r2SCAN meta-GGA gives a nitrogen substitutional on oxygen (NO) (next to 2 Nb and 1 Ti) in TiNbO₄ (Imm2) (12.5% N doping) (remark: doubtful) an average DOS within approximately ±0.4 eV of the Fermi level of 0.293 states/eV per atom. DFT-LDA gives a zirconium substitutional on indium (ZrIn) in ScInAlN₃ (P3m1) (1 in every 4 substituted) a theoretical energy separation between the highest filled and lowest empty states of 0.000 eV. DFT-LDA predicts that PtNiSi₂(010) surface (Pmc2₁) (22.9 Å slab) has a work function φ of 4.97 eV. PET-OMAD-S (machine-learned potential) gives Ru₂P(010) surface (Pnma) (7.7 Å slab) a γ_surf of 2.38 J/m^2. HSE06@PBE predicts that Ga₃Sb₂P (Imm2) has a theoretical bandgap energy of 0.78 eV. As measured, AlN (F-43m) has a smallest direct gap of 5.93 eV (film, spectroscopic ellipsometry). r2SCAN+rVV10 gives cubic AlN (F4̄3m) a theoretical direct gap E_g,dir of 4.860 eV. DFT (PBE) gives Al₃InN₄ (P4̄3m) a theoretical largest energy gap near the Fermi level of 2.373 eV and a theoretical energy separation between the highest filled and lowest empty states of 2.373 eV. rev-vdW-DF2 predicts that the (100) surface of BaCu2As2 (I4/mmm) (6.3 Å film) has an average DOS within approximately ±0.2 eV of the Fermi level of 0.522 states/eV per atom. DFT-LDA gives a free-standing 2D crystal of t-BaSnF₄ (2-layer) an electron affinity of 2.49 eV. DFT (PBE) gives a (101̄0)-cut slab of CdSe (roughly 8 Å in thickness, outermost Se sites occupied by Te) an electron affinity of 4.11 eV. In the lab, ZrO2 (tetragonal, P42/nmc) shows a mean surface energy of 0.9 J/m² (powder, nanostructure, surface enthalpy, nanocrystalline, area from XRD crystallite size, oxide melt solution calorimetry). revTPSS predicts that ZrO₂(100) surface (P4₂/nmc) (16.3 Å slab) (remark: doubtful: it includes the strain energy of another functional's geometry) has a γ_surf of 1.28 J/m^2. DFT (PBE) predicts that rutile VO₂(100) surface (P4₂/mnm) (9.2 Å slab) has an average nearest-neighbour interatomic distance of 1.843 Å, a film thickness (nucleus to nucleus) of 8.848 Å and a min. internuclear distance of 1.757 Å. WC gives Hf substituting for Zr in Zr2TiN3 (P-3m1) (25% Hf) an average DOS within approximately ±0.4 eV of the Fermi level of 0.354 states/eV per atom. PET-OMAD-S (machine-learned potential) predicts that CuInSTe (R3m) (remark: without LO-TO splitting) has a highest optical phonon frequency at Γ of 269 cm-1. DFT (PBEsol) gives a neutral F vacancy in rutile MgF2 (P42/mnm) (24-atom cell, Mg-rich) (remark: doubtful) a formation energy of 1.50 eV. r2SCAN meta-GGA predicts that TaP (Fdd2) has a V/N of 15.7 Å³ per atom.